HSE06, with the vacuum from r2SCAN+rVV10 gives zinc-blende ZnTe (110) an ionization potential from the HSE06 hybrid functional of 5.59 eV and an EA (HSE06, most stable surface) of 3.17 eV. Experiment gives it an ionisation energy of 5.76 eV ((110) face). Experiment gives ZnTe (zincblende, F-43m) an electron affinity of 3.53 eV (300 K).
HSE06, with the vacuum from r2SCAN+rVV10 gives monoclinic ZrSnS₄ (001) (P2/m) an ionization potential from the HSE06 hybrid functional of 6.92 eV and an EA (HSE06, most stable surface) of 6.33 eV.
HSE06, as a correction to r2SCAN+rVV10 gives the (010) surface of PbYCuS3 (Pnma) (against: CdTe) an ionization potential from the HSE06 hybrid functional of 5.20 eV and a HSE06 electron affinity of 2.72 eV.
HSE06, with the vacuum from r2SCAN+rVV10 gives orthorhombic TlGeON (010) (Pca2₁) an ionization potential from the HSE06 hybrid functional of 5.53 eV and an EA (HSE06, most stable surface) of 2.06 eV.
HSE06, as a correction to r2SCAN+rVV10 gives monoclinic TlBiCl₆ (100) (C2/m) an ionization potential from the HSE06 hybrid functional of 8.19 eV and a HSE06 electron affinity of 5.76 eV.
HSE06, with the vacuum from r2SCAN+rVV10 predicts that the (100) surface of K6CuBiO2 (C2/m) has an ionization potential from the HSE06 hybrid functional of 1.96 eV and a HSE06 electron affinity of 0.77 eV.
HSE06, with the vacuum from r2SCAN+rVV10 gives tetragonal Tl₂Zn₃S₄ (001) (P4̄m2) (against: water) an ionization potential from the HSE06 hybrid functional of 4.25 eV and a HSE06 electron affinity of 2.70 eV.
HSE06, with the vacuum from r2SCAN+rVV10 gives γ-CuI (100) (F4̄3m) an ionization potential from the HSE06 hybrid functional of 5.95 eV and an EA (HSE06, most stable surface) of 3.21 eV. As measured, CuI (F-43m) has an ionisation energy of 5.2 eV and an electron affinity of 3 eV.
HSE06, with the vacuum from r2SCAN+rVV10 predicts that the (201) surface of HgGa2SeS3 (P1) has an ionization potential from the HSE06 hybrid functional of 7.18 eV and a HSE06 electron affinity of 4.67 eV.
HSE06, with the vacuum from r2SCAN+rVV10 predicts that rhombohedral BiHgO₂Cl (0001) (R3̄m) has an ionization potential from the HSE06 hybrid functional of 8.48 eV and an EA (HSE06, most stable surface) of 5.35 eV.
HSE06, with the vacuum from r2SCAN+rVV10 gives orthorhombic SbOF₃ (100) (Cmc2₁) an ionization potential from the HSE06 hybrid functional of 11.18 eV and an EA (HSE06, most stable surface) of 6.60 eV.
HSE06, with the vacuum from r2SCAN+rVV10 gives orthorhombic BiCdO₂I (010) (Amm2) (against: water) an ionization potential from the HSE06 hybrid functional of 5.88 eV and a HSE06 electron affinity of 3.18 eV.
HSE06, with the vacuum from r2SCAN+rVV10 predicts that tetragonal AuAlI₄ (100) (I4̄) has an ionization potential from the HSE06 hybrid functional of 6.31 eV and a HSE06 electron affinity of 2.89 eV.
HSE06, with the vacuum from r2SCAN+rVV10 predicts that antifluorite K₂PtCl₆ (111) (Fm3̄m) has an ionization potential from the HSE06 hybrid functional of 7.75 eV and an EA (HSE06, most stable surface) of 4.64 eV.